DFT results

r2SCAN+rVV10 run on In2SbTe2 (space group R-3m) finished: volume per atom = 35.5 A^3/atom
r2SCAN run on MnFeSn (space group Cmcm) finished: volume per atom = 16.0 A^3/atom
r2SCAN run on ZnCr2TiN2 (space group P6_3/mmc) finished: volume per atom = 11.0 A^3/atom
r2SCAN run on TlCuFe2Se2S2 (space group I-4m2) finished: volume per atom = 22.0 A^3/atom
LAK run on cubic Rb2Se finished: volume per atom = 43.2 A^3/atom; vs observed: volume 42.97 Å³/atom (diffraction)
r2SCAN run on NiZn2Al (space group P2_1/m) finished: volume per atom = 13.6 A^3/atom
r2SCAN run on Hf3V8Cr (space group P3m1) finished: volume per atom = 16.0 A^3/atom
r2SCAN run on Ti2MnIr (space group P4/mmm) finished: volume per atom = 14.0 A^3/atom
r2SCAN run on MgHf2TaN5 (space group Cm), spin polarization neglected finished: volume per atom = 12.8 A^3/atom
r2SCAN run on Pd5Te (space group C2/m) finished: volume per atom = 16.2 A^3/atom
r2SCAN run on AcS2 (space group P-1) finished: volume per atom = 25.8 A^3/atom
r2SCAN run on CaTe (space group P6_3/mmc) finished: volume per atom = 32.8 A^3/atom; vs observed: CaTe (Fm-3m): volume 31.93 Å³/atom (diffraction)
r2SCAN+rVV10 run on Ga2Sn2O7(N2O) (space group P21) finished: volume per atom = 11.9 A^3/atom
r2SCAN run on SrMg4O5 (space group R-3m) finished: volume per atom = 10.8 A^3/atom
r2SCAN run on Ba2AgTaO5 (space group Cmcm) finished: volume per atom = 15.9 A^3/atom
r2SCAN run on FeIr (space group P-6m2) finished: volume per atom = 13.2 A^3/atom
r2SCAN run on Ba2Ti2Te5 (space group P2_1/m) finished: volume per atom = 34.9 A^3/atom
r2SCAN+U run on NiHf2O5 (space group Cc) finished: volume per atom = 11.7 A^3/atom
r2SCAN+rVV10 run on ScSbF6 (space group P1) finished: volume per atom = 14.8 A^3/atom
r2SCAN+U run on Mn3Fe8O16 (space group P2) finished: volume per atom = 11.0 A^3/atom
r2SCAN+rVV10 run on La2CuScS5 (space group Pnma), spin polarization neglected finished: volume per atom = 20.9 A^3/atom
r2SCAN+rVV10 run on Co3In2P4 (space group P2_1/m) finished: volume per atom = 15.6 A^3/atom
r2SCAN run on Nb3Cr2In (space group P4_2/mmc), spin polarization neglected finished: volume per atom = 16.4 A^3/atom
r2SCAN+U run on Ti2NbO5 (space group C2) finished: volume per atom = 11.4 A^3/atom